DFT results

Calculations on ordered Ca0.5Sr0.5TiO3 (P4mm) (+1.5% isotropic strain within the (001) plane) with GGA-PBE yield a V/N of 12.3 Å³ per atom.
Calculations on a two-dimensional (2D) nanosheet of ZrS2 (in-plane strain: +2%, biaxial) with DFT-LDA yield a calculated minimum vertical band gap of 1.555 eV.
Calculations on CuInO (P-42m) with GGA-PBE yield an electronic DOS in a window of about ±0.4 eV centered on the Fermi energy of 0.396 states/eV per atom.
Calculations on hexagonal WSi2 (P6222) with GGA-PBEsol (remark: without LO-TO splitting) yield an ω_max(Γ) of 419 cm-1. When WSi2 (I4/mmm) is measured, the highest zone-centre phonon is 450 cm⁻¹ (film, Raman scattering).
With GGA-PBE, we obtain for CuK2As (Cmcm) (-2.25% (001) biaxial strain, out-of-plane dimension fixed) a lowest Γ-point phonon frequency excluding acoustic modes (imaginary reported as negative) of 64.63 cm-1.
With r²SCAN, we obtain for SnHfS3O (Cm) (+3.6% [010] uniaxial strain, lateral dimensions fixed) a hole eff. mass (directional harmonic avg.) of 1.217 m_0, a total energy per atom referenced to zero strain of 12.11 meV per atom and a uniaxial tensile stress (negative in compression) of 5.052 GPa.
With GGA-PBE, we obtain for GaScCu2O4 (P-3m1) a ρ of 5.204 g/cm³, an average nearest-neighbor distance of 1.907 Å, a unit-cell parameter a of 3.129 Å, a c-axis lattice parameter of 11.51 Å and an average Sc-site bond length (6 nearest neighbors) of 2.097 Å.
With rSCAN, we obtain for Sn2GeC (P-4m2) (+2% isotropic strain within the (001) plane) a calculated band-gap energy of 0.00 eV.
With PBE0, we obtain for GeSnO4 (Cmmm) a calculated band-gap energy of 3.09 eV.
Calculations on Sr2OS (R-3m) with HSE06@PBE yield a calculated minimum vertical band gap of 4.042 eV.
With HSE, we obtain for KRb3Ni2O4 (Amm2) a calculated band-gap energy of 3.82 eV.
With WC, we obtain for Hg (P6/mmm) (uniaxially strained by +0.8% along [0001]) (remark: doubtful) an electronic DOS in a window of about ±0.2 eV centered on the Fermi energy of 0.186 states/eV per atom.
Calculations on Pb2HfSnO6 (P4mm) (-0.5% biaxial strain in the (001) plane) with GGA-PBEsol yield a unit-cell parameter a of 4.084 Å, a c-axis lattice parameter of 8.271 Å, a ρ of 9.720 g/cm³, an average nearest-neighbor distance of 2.134 Å, a distance from tin to the closest atom in its first coordination shell of 1.998 Å and a distance from Sn to its farthest first-shell neighbor of 2.120 Å.
Calculations on Al2InBP4 (P3m1) (uniaxially strained by +0.75% along [0001]) with r²SCAN yield a V/N of 19.6 Å³ per atom.
Calculations on AlCo2Tb5 (I4/mcm) with GGA-PBE yield a unit-cell parameter a of 11.16 Å and a c-axis lattice parameter of 6.090 Å.
With Stillinger-Weber (force field), we obtain for zinc blende CdSe (F-43m) a V/N of 27.7 Å³ per atom. In experiments on CdSe (P63mc), the volume is 28.05 Å³/atom (diffraction).
Calculations on BiMn (P63/mmc) (-2.25% (11-20) biaxial strain, out-of-plane dimension fixed) with DFT-LDA yield a magnetization M of 1.40 Bohr magnetons per atom. Experiment gives BiMn (P63/mmc) a net moment of 2.05 μB/atom (at 5 K, by magnetometry, on a single crystal).
Calculations on BiSnNi2 (P-6m2) (under 4 GPa) with r²SCAN yield an electronic DOS in a window of about ±0.4 eV centered on the Fermi energy of 0.500 states/eV per atom.
With HSE, we obtain for GaAs (R-3m) (remark: doubtful: the step to a band edge, which was taken from another method's bands, may not hold here) a calculated band-gap energy of 0.83 eV. Experiment gives GaAs (sphalerite, F-43m) a band gap of 1.43 eV (at Γ).
Calculations on elpasolite LaLiCs2I6 with BLYP yield a V/N of 50.4 Å³ per atom.
With GGA-PBE, we obtain for fluorite-type BaBr2 (Fm-3m) a ρ of 4.198 g/cm³, an average nearest-neighbor distance of 3.367 Å, a unit-cell parameter a of 7.775 Å and an average Br-site bond length (4 nearest neighbors) of 3.367 Å. As measured, BaBr2 (Pnma) has a density of 4781 kg/m³ (297 K).
With PBE+D3(BJ), we obtain for ordered In0.5Ga0.5S0.5Se0.5 (P3m1) (+1.2% isotropic strain within the (0001) plane) a lowest Γ-point phonon frequency excluding acoustic modes (imaginary reported as negative) of 21.74 cm-1.
Calculations on MnCdPI (Cm) (-2% isotropic strain within the (001) plane) with optB86b-vdW yield an electronic DOS in a window of about ±0.4 eV centered on the Fermi energy of 0.381 states/eV per atom and a largest local spin magnetic moment μ_spin of 3.312 μ_B.
Calculations on TaHf5C4Si2 (P-3m1) with GGA-PBE (remark: doubtful: it includes the strain energy of another functional's geometry) yield a ΔE_f of -0.85 eV atom⁻¹.